DFT results

[DFT-PBEsol] TiCoAgAl [P4mm]: volume = 14.0 Å³ per atom
[PET-MAD-S 1.6+D3(BJ) (machine-learned potential)] BeGeS3 [R3m], -1.6% biaxial strain in the (0001) plane: volume = 18.6 Å³ per atom
[PET-MAD-S 1.6 (machine-learned potential)] InAlPSb [P3m1]: volume = 27.5 Å³ per atom
[r2SCAN+D3(BJ)] ordered In0.5Ga0.5Se [P3m1]: volume = 26.9 Å³ per atom
[vdW-DF] Cr1 Li2 O2 [P-3m1]: volume = 9.7 Å³ per atom
[MACE-MPA-0+D3(BJ) (machine-learned potential)] HfSSe [P2/m], -3% biaxial strain in the (100) plane: volume = 21.6 Å³ per atom
[PBE+D3(BJ)] Nb2W2SSe7 [Pm], +1% biaxial strain in the (001) plane: volume = 20.5 Å³ per atom
[DFT (LDA)] fluorite-type CoSi2, under uniaxial strain of +3% in the [111] direction: volume = 12.5 Å³ per atom [experiment: unstrained CoSi2 (Fm-3m): volume 12.87 Å³/atom (diffraction)]
[DFT-PBE] Si6 V1 W2 [Fmmm]: volume = 13.5 Å³ per atom
[DFT-PBE] MgFeF4 [Cmmm]: volume = 12.2 Å³ per atom
[r2SCAN+D3(BJ)] O1 Zn1 [F-43m]: volume = 11.6 Å³ per atom [experiment: O1 Zn1 (P63mc): volume 11.80 Å³/atom (diffraction)]
[SevenNet-0 (machine-learned potential)] Hg6S2SeTe3 [Cm]: volume = 32.4 Å³ per atom
[PET-OMat-S (machine-learned potential)] ordered Hf0.5Zr0.5Ga3 [I4mm]: volume = 17.4 Å³ per atom
[MACE-MPA-0 (machine-learned potential)] Hf1 O6 Pb2 Ti1 [Pmm2]: volume = 14.0 Å³ per atom
[CHGNet 0.3.0 (machine-learned potential)] calcite-type CoCO3, under uniaxial strain of -1.5% in the [0001] direction: volume = 9.7 Å³ per atom [experiment: unstrained CoCO3 (R-3c): volume 9.39 Å³/atom (diffraction)]
[DFT-PBE] Ag1 Mg2 Sn2 [I4_1/amd]: volume = 24.5 Å³ per atom